Calculated properties

Calculations on NaP4N7 (space group C2/c) with DFT (r2SCAN) yield a specific heat capacity at constant volume c_V (T = 298 K) of 0.685 J/g·K.

With DFT (r2SCAN), we obtain for barium orthovanadate (Ba3V2O8) (space group R-3m) an optical permittivity ε_opt of 3.68, an ionic part of the relative permittivity of 15.7, a refractive index of 1.92, a Δn of 0.011, a reflectivity below the band gap of 0.099 and an electronic dipole polarizability of 23.3 Å³ per formula unit.

With r2SCAN+SOC, we obtain for holes in C12H14O16Zn3 (space group P-1) (remark: The holes are so heavy that they may hop rather than move in bands, which the calculation assumes) a peak thermoelectric power factor per relaxation time at room temperature of 3.7 ×10¹⁰ W/(m K² s), a peak thermoelectric power factor per relaxation time at 600 K of 2.2 ×10¹⁰ W/(m K² s) and a peak thermoelectric power factor per relaxation time at 900 K of 1.7 ×10¹⁰ W/(m K² s).

Calculations on HfCuSn (space group P63mc) with DFT (r2SCAN) yield a resistivity temperature coefficient α at room temperature of 0.35 % per K, an electrical resistivity at 77 K of 6.0 μΩ cm, a resistivity of a 8 nm nanowire along the most favorable of the three axes at room temperature of 25 μΩ cm, an electronic mean free path λ at room temperature weighted by contribution to the current of 7.8 nm, a Drude scattering time τ at room temperature of 15 fs and an electronic thermal conductivity LσT at room temperature (Wiedemann–Franz) of 23 W m-1 K-1.

Calculations on CaMgP2Se6 (space group R3) with r2SCAN+rVV10 and r2SCAN yield an elastic constant C11 of 79.4 GPa, an elastic constant C12 of 24.3 GPa, an elastic constant C13 of 7.4 GPa, an elastic constant C33 of 26.4 GPa, an elastic constant C44 of 8.4 GPa and an elastic constant C14 of -0.6 GPa.

With DFT (r2SCAN), we obtain for Li2B4O7 (space group I41cd) (remark: without LO-TO splitting) a highest optical phonon frequency at Γ of 1506 cm^-1. Experimentally, it has a highest zone-centre phonon of 1428 cm⁻¹ (Raman scattering).

Calculations on KVOF4 (space group P2_1/c) with DFT (r2SCAN) yield a phonon free energy at 50 K of 57 meV atom⁻¹, a phonon free energy at 100 K of 53 meV atom⁻¹, a phonon free energy at 200 K of 39 meV atom⁻¹, a phonon free energy at 298 K of 15 meV atom⁻¹, a phonon free energy at 600 K of -94 meV atom⁻¹ and a phonon free energy at 1000 K of -295 meV atom⁻¹.

Calculations on löllingite (iron diarsenide) with DFT (r2SCAN) yield a frequency of the highest polar LO mode of 371 cm^-1.

Calculations on Cu3Au-type TiIr3 with DFT (r2SCAN) yield a dν/dP of the highest-wavenumber mode of 2.2 cm-1/GPa, a Grüneisen constant of the highest-frequency vibration of 3.31, a min. Grüneisen γ (modes ≥ 50 cm-1) of 2.6 and a K_0 of 319 GPa.

Calculations on terbium(III) formate (Tb(HCO2)3) (space group R3m) with DFT (r2SCAN) (remark: signs depend on the cell's orientation) yield a linear electrooptic coefficient r22 (electronic only) of -0.95 pm/V, a linear electrooptic coefficient r51 (electronic only) of 0.08 pm/V, a linear electrooptic coefficient r33 (electronic only) of 0.26 pm/V and a linear electrooptic coefficient r13 (electronic only) of 0.08 pm/V.

Calculations on ThNiIn (space group P-62m) with PBEsol+SOC yield an intraband plasma frequency Ω_p of 2.7 eV, a Fermi velocity v_F (rms) of 0.32 ×10⁶ m/s, a sum of the spin-up and spin-down DOS at the Fermi energy of 0.58 per eV per atom, an electron-phonon interaction constant λ_el-ph of 0.41, a transport EPC parameter of 0.40 and a phonon energy at which the cumulative transport electron-phonon coupling reaches half its total of 10 meV.

Calculations on La3Cr2N6 (space group I4/mmm) with DFT (r2SCAN) yield a net magnetic moment μ of 0.00 μ_B/atom.